{"compound": "B2 thallium(I) bromide", "system": "on the r2SCAN+rVV10 structure", "method": "QSGW with the vertex", "calculated minimum direct energy gap [eV]": 3.52, "experiment": "smallest direct gap = 3.05 eV (optical)"}
{"compound": "monoclinic CeWO4Cl", "space_group": "No. 7", "method": "B3LYP", "calculated minimum direct energy gap [eV]": 3.44}
{"compound": "cubic K2Hg(CN)4 (mercuric potassium cyanide)", "space_group": "No. 227", "method": "HSE06, corrected for spin-orbit coupling", "calculated minimum direct energy gap [eV]": 7.53}
{"compound": "hexagonal Fe2BP3O12", "space_group": "No. 176", "system": "on the r2SCAN+U structure", "method": "LAK", "calculated minimum direct energy gap [eV]": 2.65}
{"compound": "monoclinic K3GdF6", "space_group": "No. 14", "method": "B3LYP", "calculated minimum direct energy gap [eV]": 8.32}
{"compound": "cubic Tl3TaS4", "space_group": "No. 217", "system": "on the r2SCAN+rVV10 structure", "method": "r2SCAN0", "calculated minimum direct energy gap [eV]": 4.14, "experiment": "optical gap = 2.6 eV (optical transmittance edge)"}
{"compound": "orthorhombic CsSnI3 (cesium tin triiodide)", "space_group": "No. 62", "system": "on the r2SCAN+rVV10 structure", "method": "PBE0", "remark": "it relaxed far from the starting structure", "calculated minimum direct energy gap [eV]": 1.63}
{"compound": "In2Te3", "space_group": "Imm2", "system": "on the r2SCAN+rVV10 structure", "method": "evGW0", "calculated minimum direct energy gap [eV]": 1.27, "experiment": "In2Te3 (F-43m): smallest direct gap = 1.14 eV (298 K)"}